| crystal | symmetry | case | method | cell volume per atom [A^3/atom] | expt. |
|---|---|---|---|---|---|
| ordered Cd0.75Zn0.25Te | R3m | - | Stillinger-Weber (force field) | 32.4 | - |
| alpha-Pt2Si | - | -1% uniaxial deformation along [001] | MACE-MPA-0 (machine-learned potential) | 15.6 | unstrained Pt2Si (I4/mmm): volume = 15.49 Å³/atom (diffraction) |
| HfVC | Fmmm | - | PET-OMat-S (machine-learned potential) | 12.4 | - |
| ordered CdS0.25Se0.75 | Pm | -0.8% biaxial strain parallel to (001) | DFT (LDA) | 26.3 | - |
| YTeBr | Pmmn | -1% biaxial strain parallel to (001) | PET-MAD-S 1.6+D3(BJ) (machine-learned potential) | 34.0 | - |
| SrCuGe3 | I4mm | - | SevenNet-0 (machine-learned potential) | 20.5 | - |
| Heusler ZrRu2Sn | - | - | DFT-HSE06 | 16.4 | - |
| Rh3Cd2Sb | P-3m1 | - | DFT-r2SCAN | 16.4 | - |
| BaAlGeF | P4/nmm | - | SG4 | 21.4 | - |
| Mg3HgSe4 | R-3m | - | DFT-PBEsol | 21.1 | - |
| BaGeF4 | P4/mmm | - | DFT-PBEsol | 16.2 | - |
| W2Nb2Ge3Si5 | P4mm | - | SevenNet-l3i5 (machine-learned potential) | 14.7 | - |
| LaHTeS | Pm | - | MS1 | 27.0 | - |
| ordered In0.25Ga0.75Sb0.25As0.75 | Amm2 | - | DFT-HSE06 | 25.7 | - |
| NbN | Cm | - | DFT-r2SCAN | 11.9 | NbN (Fm-3m): volume = 10.47 Å³/atom (diffraction) |
| Mg3Au4Al | P4/mmm | - | r²SCAN+D3(BJ)-ATM+SOC | 16.8 | - |